First-principles data

formula & symmetry & case & observed & method & remark & result \\
\hline
ordered GeS₀.₅Te₀.₅ & #6 & sheared by +1.5% between the [001] and [010] axes & - & CHGNet 0.3.0 (machine-learned potential) & without LO-TO splitting & ω_max(Γ) 209 cm^-1 \\
ZnAl₂ & #164 & (0001) in-plane biaxial strain of -2% & - & WC & - & electronic density of states near the Fermi level (within about 0.2 eV) 0.355 states/eV per atom; avg. Fermi velocity vF 12.57 10⁵ m/s \\
CuGaO2 & R3m & - & - & DFT-r2SCAN & - & electronic density of states near the Fermi level (within about 0.2 eV) 0.336 states/eV per atom \\
TaSi & #225 & - & - & DFT-r2SCAN & - & volume per atom 17 Å³/atom \\
SnSSe & C2/m & +0.5% uniaxial strain along [010] & - & PBE+D3(BJ) & doubtful & CBM effective mass 0.34 mₑ \\
rutile MgF₂ & #136 & at 7.5 GPa & MgF2 (P42/mnm) at ambient pressure: band gap 12.2 eV & GW (G₀W₀@PBE) & - & calculated band gap 11.9 eV \\
orthorhombic PtSi & Pnma & +3% biaxial strain in the (001) plane & - & DFT-PBE & - & electronic density of states near the Fermi level (within about 0.2 eV) 0.246 states/eV per atom; strain energy Es 20.42 meV atom⁻¹; mean biaxial stress (tension positive) 6.633 GPa \\
CdSnO₃ & #12 & - & CdSnO3 (phase not stated): bulk modulus 185 GPa & MACE-MPA-0 (machine-learned potential) & - & bulk modulus 95 GPa \\
SnPtTe₄ & - & 2D form & - & DFT-r2SCAN & doubtful: it includes the strain energy of another functional's geometry & E_f -0.2 eV/atom \\
AlN & Fm-3m & - & AlN (P63mc): volume 10.43 Å³/atom (diffraction) & PET-OMat-S+D3(BJ) (machine-learned potential) & - & volume per atom 8 Å³/atom \\
Sr₂HfSiO₆ & #225 & - & - & MACE-MPA-0 (machine-learned potential) & - & lowest Γ-point phonon frequency excluding acoustic modes (imaginary reported as negative) 92.78 cm^-1 \\
ZnSiN₂ & #166 & sheared by +3.6% between the [0001] and [112̄0] axes & - & DFT-PBEsol & - & CBM effective mass 0.38 mₑ \\
Ni₃Cu₃Sn₂ & #166 & - & - & DFT-PBE & - & lattice parameter a 4.248 Å; c 21.08 Å; mass per unit volume 9.133 g/cm^3; average nearest-neighbor distance ⟨dNN⟩ 2.588 Å; shortest Sn–neighbor distance in the first coordination shell 2.581 Å; longest center-to-vertex distance in the Sn coordination polyhedron 3.054 Å \\
SnSiO4 & P-6m2 & - & - & DFT-PBEsol & - & mass per unit volume 2.602 g/cm^3; average nearest-neighbor distance ⟨dNN⟩ 1.688 Å; lattice parameter a 5.752 Å; c 9.391 Å; mean distance between the tin site and the 4 closest atoms 1.908 Å \\
TiMoTe₄ & #187 & sheared by +1.5% between the [112̄0] and [0001] axes & - & rev-vdW-DF2 & - & electronic density of states near the Fermi level (within about 0.2 eV) 0.324 states/eV per atom \\
B₂NSb & #160 & - & - & DFT-PBEsol & - & electronic density of states near the Fermi level (within about 0.2 eV) 0.214 states/eV per atom; avg. Fermi velocity vF 4.812 10⁵ m/s \\
ordered W₀.₅Mo₀.₅N & #164 & +3% axial strain in the [11̄00] direction & - & DFT-PBEsol & - & lattice parameter a 2.891 Å; c 5.654 Å; mass per unit volume 12.73 g/cm^3; average nearest-neighbor distance ⟨dNN⟩ 2.171 Å; shortest N–neighbor distance in the first coordination shell 2.169 Å; longest center-to-vertex distance in the N coordination polyhedron 2.187 Å \\
wurtzite InN & #186 & (0001) in-plane biaxial strain of -0.8% & - & DFT (LDA) & - & strain energy Es 1.831 meV atom⁻¹; mean biaxial stress (tension positive) -2.161 GPa \\
ordered Ba₀.₅Sr₀.₅O & #166 & R3̄m-ordered & - & DFT-PBEsol & - & volume per atom 19 Å³/atom \\
PbZnSe₂ & #166 & - & - & PET-OMAD-S (machine-learned potential) & without LO-TO splitting & ω_max(Γ) 160 cm^-1 \\
HgZnSn₂O₆ & #146 & (0001) in-plane biaxial strain of +1.2% & - & PET-OMAD-S (machine-learned potential) & - & volume per atom 12 Å³/atom \\
TaFeSb & #216 & keeping the VFeSb lattice & - & MACE-MPA-0 (machine-learned potential) & - & lowest Γ-point phonon frequency excluding acoustic modes (imaginary reported as negative) 161.4 cm^-1 \\
L12 La3In & Pm-3m & - & - & DFT-PBE & - & electronic density of states near the Fermi level (within about 0.2 eV) 1.470 states/eV per atom \\
ScSbO₄ & #141 & - & - & DFT-PBEsol & - & ε(0) 22 \\